Calculations on ordered In0.5Ga0.5P0.5As0.5 [P-4m2, #115] with PET-OMat-S (machine-learned potential) yield a softest optical mode frequency at q = 0 (negative if unstable) of 54.60 cm^-1.
With PBEsol+D3, we obtain for In3AlN3As [P3m1, #156] a calculated E_gap of 0.00 eV.
Calculations on NiAl7 [I4/mmm] (+3.6% biaxial strain in the (001) plane) with DFT-PBEsol (remark: doubtful) yield a total energy per atom referenced to zero strain of 25.49 meV atom⁻¹.
Calculations on Gd12Fe6Sn [Im-3, #204] with PBE+U yield a heat of formation of -0.08 eV atom⁻¹.
Calculations on PdNi3Si4 [Pm] with DFT-PBE yield a unit-cell parameter a of 5.312 angstrom, a unit cell dimension b of 3.367 angstrom, a length of lattice vector c of 5.798 angstrom, a density of 6.323 g cm⁻³, a mean distance to the closest neighbouring atom of 2.322 angstrom and a lattice angle β of the conventional cell of 90.28 deg.
Calculations on BiPd [Pm-3m, #221] with DFT-PBE yield a heat of formation of -0.23 eV atom⁻¹.
With DFT-PBE, we obtain for Mn6AuGaC2 [P4/mmm, #123] ((100) biaxial strain, ε = +1%) a DOS at E_F of 0.611 states/eV per atom, a spin polarisation near the Fermi level of -53.02 %, a largest on-site spin moment of 2.724 μ_B, a total energy per atom referenced to zero strain of 2.105 meV atom⁻¹ and an average in-plane normal stress (+ tensile, − compressive) of 2.833 GPa.
Calculations on CdMn2GeO5 [P4/nmm] with PBE+U yield a largest on-site spin moment of 4.630 μ_B.
Calculations on Hf5CN4 [R-3m, #166] (under uniaxial strain of +2% in the [0001] direction, other dimensions fixed) with DFT-PBEsol yield an average DOS within approximately ±0.2 eV of the Fermi level of 0.287 states/eV per atom, a total energy per atom referenced to zero strain of 6.406 meV atom⁻¹ and an axial stress under uniaxial loading (tensile positive) of 8.987 GPa.
With vdW-DF-cx, we obtain for V2AuGa [P4/mmm, #123] (remark: doubtful: it includes the strain energy of another functional's geometry) a heat of formation of -0.09 eV atom⁻¹.
Calculations on GaNbS4 [P2/m, #10] with rSCAN yield a calculated E_gap of 0.00 eV.
With optB88-vdW, we obtain for PtNiAl2 [P4/mmm, #123] (shear strain of +2.25% between the [010] and [001] directions) an average DOS within approximately ±0.2 eV of the Fermi level of 0.383 states/eV per atom, a mean Fermi velocity ⟨v_F⟩ of 7.641 10⁵ m/s, a total energy per atom referenced to zero strain of 1.893 meV atom⁻¹ and a τ of 2.023 GPa.
Calculations on CaZnO2 [Cm, #8] with MACE-MPA-0 (machine-learned potential) yield a G_Hill of 30.73 GPa and a Young's modulus (Voigt–Reuss–Hill average) of 83.00 GPa.
With DFT-PBE, we obtain for Ga5AlN6 [Cm, #8] ((001) biaxial strain, ε = +2.4%) a unit-cell parameter a of 17.04 angstrom, a unit cell dimension b of 3.280 angstrom, a length of lattice vector c of 5.153 angstrom, a density of 5.301 g cm⁻³, a mean distance to the closest neighbouring atom of 1.963 angstrom and a shortest Al–neighbor distance in the first coordination shell of 1.920 angstrom.
Calculations on SnPtS4 [P3m1, #156] ([11-20] axis strained uniaxially by -2.4%) with PBE+D3(BJ) yield a calculated minimum direct energy gap of 1.477 eV.
With PET-OMat-S (machine-learned potential), we obtain for KNbO3 [P4mm, #99] ((001) biaxial strain, ε = -2.4%) a volume per atom of 15.2 Å3/atom. When unstrained KNbO3 (P4mm) is measured, the volume is 12.98 Å³/atom (diffraction).
With DFT-HSE06, we obtain for ordered Sn0.5Ge0.25Si0.25O2 [P1, #1] (remark: doubtful: it includes the strain energy of another functional's geometry) a total-energy difference E − E(ordered P2/m) of -12.70 meV atom⁻¹.
With DFT-PBE, we obtain for TaNbWC3 [P-6, #174] a unit-cell parameter a of 5.277 angstrom, a length of lattice vector c of 2.947 angstrom, a density of 11.54 g cm⁻³ and a mean distance to the closest neighbouring atom of 2.133 angstrom.
Calculations on Y4P2Te3 [P-6m2, #187] with MACE-MPA-0 (machine-learned potential) yield a volume per atom of 30.8 Å3/atom.
With DFT-PBEsol, we obtain for PbTi2SnO6 [P4/mmm, #123] a harmonic average of the effective mass of holes over crystal directions of 0.382 m_0.
With PBE0@PBE, we obtain for ordered Cd0.25Zn0.75S [P3m1, #156] (+3% biaxial strain in (0001), no Poisson relaxation) a calculated E_gap of 3.21 eV. As measured, Cd0.25Zn0.75S (alloy, P63mc) has a band gap of 3.2 eV (film, optical absorption).
Calculations on cubic Li3Bi with HSE06@PBE yield a calculated E_gap of 0.81 eV. When it is measured, the band gap is 0.7 eV (thermal gap).
With DFT-PBEsol, we obtain for Al5InWO12 [P1, #1] (remark: doubtful) a harmonic average of the effective mass of holes over crystal directions of 3.232 m_0.
With AM05, we obtain for CdAgCu [Imma, #74] (+2% biaxial strain in (010), no Poisson relaxation) an average DOS within approximately ±0.2 eV of the Fermi level of 0.345 states/eV per atom.
Calculations on a sheet of NbWReS6 (+1% uniaxial strain in its plane, at right angles to a shortest lattice vector, other dimensions held) with DFT (LDA) yield a calculated minimum direct energy gap of 1.336 eV.
Calculations on LaFeSi [P4/nmm, #129] ([110] axis strained uniaxially by +0.5%) with DFT-PBE yield a calculated E_gap of 0.00 eV.
Calculations on TaSiCSn [Pmm2, #25] ((001) biaxial strain, ε = -0.8%) with PET-OMat-S (machine-learned potential) yield a total energy per atom referenced to zero strain of 1.596 meV atom⁻¹ and an average in-plane normal stress (+ tensile, − compressive) of -1.894 GPa.
With PW91, we obtain for Li2CuO2 [C2/c, #15] an average DOS within approximately ±0.2 eV of the Fermi level of 0.583 states/eV per atom.
Calculations on SnGe7 [Pmm2] with DFT-PBEsol (remark: without LO-TO splitting) yield a top zone-centre optical mode of 276 cm^-1. Experiment gives Ge0.875Sn0.125 (alloy, diamond cubic, biaxially strained, Fd-3m) a highest zone-centre phonon of 291.1 cm⁻¹ (film, 300 K, Raman spectroscopy).
Calculations on HfGeO4 [P-421m, #113] ((001) biaxial strain, ε = -1.2%) with PBE0@PBE yield a calculated E_gap of 5.26 eV.
With CHGNet 0.3.0 (machine-learned potential), we obtain for Li4WO4 [I4/m, #87] a single-crystal elastic constant C44 of 11.14 GPa, a VRH Poisson's ratio of 0.321, an aggregate compressional wave velocity V_P of 3.817 km/s, an isotropic aggregate V_S of 1.959 km/s and an elastic Debye temperature θ_D of 293.6 K.
With DFT (LDA), we obtain for Sn [Imma] (-4.5% biaxial strain in the (001) plane, other dimensions held) an average DOS within approximately ±0.2 eV of the Fermi level of 0.395 states/eV per atom and a mean Fermi velocity ⟨v_F⟩ of 13.74 10⁵ m/s.